First-principles data

## S3Se3Sn2Ti, 2D sheet, ε = +1% along the shortest lattice translation, zero transverse strain
HSE results
calculated E_gap: 0.9 eV

## delafossite silver indium oxide, +0.5% (0001) biaxial strain
GGA-PBEsol results
energy relative to the unstrained structure: 0.370 meV/atom
average in-plane normal stress (+ tensile, − compressive): 0.956 GPa

## Ge2Si2TiZr (P2), +0.5% (001) biaxial strain
GGA-PBE results
N(E) within ~0.4 eV of EF: 0.380 states/eV per atom
energy relative to the unstrained structure: 0.563 meV/atom
average in-plane normal stress (+ tensile, − compressive): 1.232 GPa

## rock-salt BaTe (Fm-3m)
GGA-PBE results
calculated E_gap: 1.6 eV

## Li2NbO6Ta (R3), +1.2% (0001) biaxial strain
GGA-PBE results
a: 5.251 Å
c: 13.87 Å
calculated density: 5.773 g/cm3
nearest-neighbor distance averaged over all atoms: 1.950 Å
minimum distance from Ta to its nearest neighbors: 1.915 Å
d_max from Ta to its first coordination shell: 2.118 Å

## Hg4SeTe3 (P-43m)
PBE0 results
calculated E_gap: 0.0 eV

## Hf2Nb (P-3m1)
WC results
calculated E_gap: 0.0 eV

## Co6Ge4Si2Zr (P-6m2)
vdW-DF-cx results
volume per atom: 13 A^3/atom

## In3AlP2As2 (C2)
r²SCAN results
formation energy: -0.5 eV atom⁻¹

## Ga2SSe (P-6m2), -3.6% (0001) biaxial strain
r2SCAN+rVV10 results
lattice strain Δd/d0 of the (0001) planes: 2.044 %

## O2PbSeZr (P4/mmm), fixed BaZrO2Se cell
GGA-PBE results
modulus of rigidity (Hill average): 47.74 GPa
VRH Young's modulus: 120.5 GPa
elastic stiffness coefficient c11: 185.2 GPa
elastic stiffness coefficient c12: 73.03 GPa
elastic stiffness coefficient c13: 24.99 GPa

## GeSe8SiSn2 (Imm2)
MACE-MPA-0 (machine-learned potential) results
formation energy: -0.1 eV atom⁻¹

## 2H-carborundum, +0.75% (0001) biaxial strain
LAK results
volume per atom: 11 A^3/atom
observed: unstrained SiC (P63mc): volume = 10.34 Å³/atom (diffraction)

## InGaNAs (R3m)
GGA-PBEsol results
N(E) within ~0.2 eV of EF: 0.378 states/eV per atom
mean magnitude of the group velocity on the Fermi surface: 7.627 10⁵ m/s

## AlGaPSb (P3m1), [1-100], [0001] shear strain component = +1.12%
MS2 results
calculated E_gap: 0.0 eV

## ilmenite-type MnO3Sn (R-3), at a pressure of 7.5 GPa
GGA-PBEsol results
volume per atom: 11 A^3/atom
observed: MnO3Sn (R-3) at ambient pressure: volume = 12.02 Å³/atom (diffraction)

## AuCu2Sn3 (Cm), -1.5% (001) biaxial strain
MACE-MPA-0 (machine-learned potential) results
energy relative to the unstrained structure: 2.658 meV/atom
average in-plane normal stress (+ tensile, − compressive): -1.378 GPa

## MgZnSnO4 (Imma)
rigid-ion Morse (force field) results
modulus of rigidity (Hill average): 64.38 GPa
VRH Young's modulus: 168.4 GPa

## CoLiO4Pt (Imma)
PBE+U results
calculated E_CBM − E_VBM over the mesh k-points only (may exceed the true Eg, taken as 0 if below 0.1 eV): 1.84 eV

## CuPt (R-3m)
GGA-PBE results
a: 2.721 Å
c: 26.25 Å
calculated density: 15.31 g/cm3
nearest-neighbor distance averaged over all atoms: 2.599 Å
observed: CuPt (rhombohedral mineral, R-3m): density = 15.63 g/cm³ (calculated from X-ray cell)

## PtNiCu6 (P4/mmm), +1.5% biaxial strain in the (001) plane
GGA-PBE results
N(E) within ~0.2 eV of EF: 0.505 states/eV per atom
energy relative to the unstrained structure: 1.956 meV/atom
average in-plane normal stress (+ tensile, − compressive): 1.582 GPa

## HfSi2Ti (Cmmm)
PW91 results
remark: doubtful: it includes the strain energy of another functional's geometry
formation energy: -0.4 eV atom⁻¹

## AlBN2 (Pmma), at 4.5 GPa
LDA results
calculated E_gap: 2.2 eV

## zinc-blende ZnTe, +1.6% (001) biaxial strain
GGA-PBEsol results
calculated density: 5.659 g/cm3
nearest-neighbor distance averaged over all atoms: 2.640 Å
minimum distance from Zn to its nearest neighbors: 2.640 Å
d_max from Zn to its first coordination shell: 2.640 Å
lattice strain Δd/d0 of the (001) planes: -1.817 %
observed: unstrained ZnTe (cubic, F-43m): density = 5.67 g/cm³ (single crystal)